Calculated properties

Q: What does PBEsol give for Cu<sub>2</sub>CaSe<sub>2</sub> (space group P-3m1) (fixed CaCu<sub>2</sub>S<sub>2</sub> cell)?
A: The calculated minimum direct energy gap is 1.155 eV.

Task: estimate the r2SCAN result for CdPbSe<sub>2</sub> (space group C2/m).
Answer: volume per atom 26 A^3/atom

Q: What does LDA give for Ga<sub>3</sub>CoSc<sub>3</sub>Ge<sub>2</sub> (space group P-62m)?
A: The N(E) within ~0.2 eV of E<sub>F</sub> is 0.324 states/eV per atom.

Q: What does rigid-ion Morse (force field) give for ZrAl<sub>2</sub>BaO<sub>6</sub> (space group P2<sub>1</sub>/c) (biaxial ε<sub>∥</sub> = -1.2%, (001) plane)?
A: The E<sub>strained</sub> − E<sub>unstrained</sub> is 2.013 meV/atom and the average in-plane stress (tensile positive) is -2.023 GPa.

Q: What does HSE06 give for VSe (space group Cmcm) (ε = +3% along [010], all other strain components zero)?
A: The magnetic moment per atom is 0.0 μB per atom.

Q: What does LDA give for SrO<sub>4</sub> (space group P2/m)?
A: The N(E) within ~0.2 eV of E<sub>F</sub> is 1.162 states/eV per atom.

Q: What does WC give for Magnéli phase Ti<sub>9</sub>O<sub>17</sub>?
A: The calculated band gap is 0.0 eV.

Q: What does PBEsol give for Sr2Nb2O7 (space group Cmc21)?
A: The directionally averaged hole effective mass (harmonic mean) is 1.850 m_e.

Task: estimate the r2SCAN0 result for In<sub>5</sub>GaAs<sub>3</sub>Sb<sub>3</sub> (space group Pmm2) (+2.4% [100] uniaxial strain).
Answer: calculated band gap 1.0 eV

Task: estimate the DD-r2SCANH result for C<sub>16</sub>H<sub>11</sub>BrO (space group P2<sub>1</sub>/c).
Answer: calculated minimum direct energy gap 3.865 eV

Q: What does r2SCAN give for InCoTiHf (space group P4mm) (-2% [110] uniaxial strain)?
A: The N(E) within ~0.2 eV of E<sub>F</sub> is 0.790 states/eV per atom, the mean Fermi speed is 2.698 10⁵ m/s, the spin polarisation in the vicinity of the Fermi level is 4.03 % and the highest spin magnetic moment among all atomic sites is 1.210 μ_B.

Q: What does HSE06 give for Ru<sub>2</sub>YBP (space group Cmcm)?
A: The volume per atom is 15 A^3/atom.

Task: estimate the PBEsol result for ScBaB<sub>2</sub>O<sub>6</sub> (space group R-3) (-2% [1-100] uniaxial strain).
Answer: volume per atom 13 A^3/atom

Q: What does evGW0@r2SCAN give for Cd3Zn2Se3Te2 (space group Cm) (-2.25% uniaxial strain along [100])?
A: The calculated minimum direct energy gap is 1.635 eV.

Q: What does r2SCAN give for SnSc<sub>3</sub>N<sub>2</sub> (space group P6<sub>3</sub>/mmc)?
A: The elastic stiffness constant C<sub>33</sub> is 271.7 GPa, the elastic stiffness constant C<sub>44</sub> is 91.21 GPa, the ν<sub>VRH</sub> is 0.209, the longitudinal sound speed in the polycrystalline material is 7.226 km/s, the polycrystalline shear wave velocity is 4.384 km/s and the Debye temperature from elastic constants is 584.9 K.

Task: estimate the r2SCAN result for Cr3In (space group Pm-3n).
Answer: N(E) within ~0.2 eV of E<sub>F</sub> 0.847 states/eV per atom

Task: estimate the r2SCAN+D3(BJ) result for C18H15IF3NO (space group P1) (remark: doubtful).
Answer: directionally averaged hole effective mass (harmonic mean) 3.031 m_e

Task: estimate the r2SCAN result for MgMnNb<sub>6</sub> (space group Pm-3).
Answer: VRH shear modulus G 50.16 GPa, Young's modulus (Voigt–Reuss–Hill average) 136.9 GPa, elastic stiffness constant C<sub>11</sub> 307.7 GPa, elastic stiffness constant C<sub>12</sub> 99.70 GPa, elastic stiffness constant C<sub>44</sub> 29.33 GPa and ν<sub>VRH</sub> 0.365

Task: estimate the PET-OMat-S (machine-learned potential) result for Zr<sub>3</sub>Hf<sub>2</sub>N<sub>4</sub> (space group P-3m1).
Answer: ΔH<sub>f</sub> -1.6 eV per atom

Task: estimate the LDA result for AlCu<sub>3</sub>Co<sub>4</sub> (space group Cm).
Answer: N(E) within ~0.2 eV of E<sub>F</sub> 1.063 states/eV per atom, spin polarisation in the vicinity of the Fermi level -54.55 % and highest spin magnetic moment among all atomic sites 1.367 μ_B

Task: estimate the LDA result for SnPb<sub>2</sub>S<sub>3</sub> (space group Immm) (initial space group Imm2).
Answer: ΔH<sub>f</sub> -0.6 eV per atom

Q: What does r2SCAN give for MnNi4Au (space group P-1) (on the lattice of MnPd4Au)?
A: The N(E) within ~0.4 eV of E<sub>F</sub> is 0.992 states/eV per atom, the spin polarisation in the vicinity of the Fermi level is -61.86 % and the highest spin magnetic moment among all atomic sites is 4.427 μ_B.

Task: estimate the HSE06 result for Ag<sub>2</sub>O<sub>3</sub> (space group Fdd2).
Answer: volume per atom 13 A^3/atom
As measured, it has a volume of 12.36 Å³/atom (diffraction).

Q: What does PBEsol give for Fe<sub>5</sub>Ge (space group P4/mmm) (remark: doubtful: it relaxed to a cell whose proportions differ from the given one's by over 8%)?
A: The magnetic moment per atom is 1.6 μB per atom.